Computed values

Formula & Symmetry & System & measured & Theory & Result \\
\hline
AsGaIn₂P₂ & Cm, No. 8 & - & - & HSE03 & theoretical smallest direct gap 1.036 eV \\
KRbS₄Sb₂ & C2, No. 5 & - & - & TASK & theoretical smallest direct gap 2.770 eV \\
Pt₃Se₅Te & R3, No. 146 & sheet, 1-layer-thick film & - & DFT-LDA & theoretical smallest direct gap 1.353 eV \\
Mg₂Pb₃S₃Se₂ & R-3m, No. 166 & (11-20) slab, 8.0 Å thick film & - & HSE & theoretical smallest direct gap 2.591 eV \\
Cs₂F₆RbSc & Fm-3m, No. 225 & - & - & r²SCAN+SOC & theoretical smallest direct gap 7.441 eV \\
AgFPbSe & P4/nmm, No. 129 & (100) slab, 6.1 Å thick film & - & r²SCAN & theoretical smallest direct gap 0.604 eV \\
Mo₂S₅TeW & Cm, No. 8 & sheet, 1-layer-thick film & - & HSE12s & theoretical smallest direct gap 1.938 eV \\
Cu2InAlTe4 & I-42m & (100) surface, 9.1 Å film & - & HSE & theoretical smallest direct gap 1.419 eV \\
Al₂Br₃P₃Si₂ & P31m, No. 157 & sheet, layer count 4 & - & HSE06+D3 & theoretical smallest direct gap 2.562 eV \\
AuCsSe₂Te & C2/c, No. 15 & (001) slab, 7.3 Å thick film & - & HSE & theoretical smallest direct gap 2.477 eV \\
Cd₃S₄Zn & R3m, No. 160 & (11-20) slab, 4.0 Å thick film & - & GGA-PBEsol & theoretical smallest direct gap 2.213 eV \\
Ca₃HfN₆Zr₂ & C2/m, No. 12 & (100) slab, 21.1 Å thick film & - & DFT-LDA & theoretical smallest direct gap 0.380 eV \\
Al₃AsB₂P₄ & Cm, No. 8 & (010) slab, 7.1 Å thick film & - & HISS+SOC & theoretical smallest direct gap 2.055 eV \\
F₆SnSr & Fm-3m, No. 225 & (001) slab, 4.4 Å thick film & - & HISS+SOC & theoretical smallest direct gap 8.831 eV \\
LiYPo2 & R-3m & - & - & HSE & theoretical smallest direct gap 2.532 eV; hole effective mass (harmonic mean over directions) 0.267 m_e \\
Ag₂BrCl & Fmm2, No. 42 & (100) slab, 11.2 Å thick film & - & HSE & theoretical smallest direct gap 3.019 eV \\
Sr2In2O5 & - & (100) film, about 14 Å thick (on the ordered crystal's own axes), with Pb for the outermost Sr & - & HISS & theoretical smallest direct gap 4.148 eV \\
AlNbO4 & C2/c & (010) surface, 15.1 Å film & - & HSE & theoretical smallest direct gap 4.354 eV \\
Li₂S₄SiZn & I-4, No. 82 & (100) slab, 5.5 Å thick film & - & r²SCAN+D4 & theoretical smallest direct gap 3.434 eV \\
delafossite CuO₂Sc & R-3m, No. 166 & (11-20) slab, 6.4 Å thick film & bulk CuO2Sc (3-layer polytype, R-3m): optical gap = 3.88 eV (powder, UV-vis absorption spectra) & HSE & theoretical smallest direct gap 3.649 eV \\
Pb₂STe & C2/m, No. 12 & (001) slab, 21.5 Å thick film & - & HSE & theoretical smallest direct gap 0.936 eV \\
Br₂Cl₄Rb₂Zr & C2/m, No. 12 & (010) slab, 14.5 Å thick film & bulk Br2Cl4Rb2Zr (alloy, Fm-3m): optical gap = 3.78 eV (optical band gap) & DFT-LDA & theoretical smallest direct gap 3.158 eV \\
AlSbTeZn & R3m, No. 160 & (11-20) slab, 6.5 Å thick film & - & r²SCAN & theoretical smallest direct gap 0.941 eV \\
BaClO₂Sb & Cmcm, No. 63 & - & - & HSE & theoretical smallest direct gap 3.973 eV \\